Simulation summary

SrCaSn2O6 (P4/mmm) by LDA -> theoretical lowest direct bandgap 1.094 eV
rhombohedral Cu$_{3}$AgPt (R3m), +2.4% biaxial strain in the (11-20) plane by MACE-MPA-0 (machine-learned potential) -> E(ε) − E(0) 11.21 meV atom⁻¹, mean biaxial stress (tension positive) 5.142 GPa
SnSi4C5 (P3m1) by vdW-DF-C09 (remark: doubtful: it includes the strain energy of another functional's geometry) -> formation energy from the elements 0.1 eV per atom
CdSiMoO6 (P312) by vdW-DF-C09 (remark: without LO-TO splitting) -> highest optical phonon frequency at Γ 785 cm-1
Mg6SnZnSe8 (C2/m), -3% biaxial strain in the (001) plane by GLLB-SC -> electron band mass 0.33 m₀
rhombohedral ordered Ga$_{0.8}$Al$_{0.2}$P$_{0.4}$As$_{0.6}$ (R3m) by PET-OMat-S (machine-learned potential) (remark: without LO-TO splitting) -> highest optical phonon frequency at Γ 423 cm-1
B2 ruthenium monoaluminide (Pm-3m) by PBE -> density of states within about 0.2 eV of the Fermi energy 0.805 states/eV per atom
CsCl-type ZnAu, +2% biaxial strain in the (001) plane by PBE -> cell volume per atom 16 Å³/atom; vs lab value: unstrained ZnAu (Pm-3m): volume 15.58 Å³/atom (diffraction)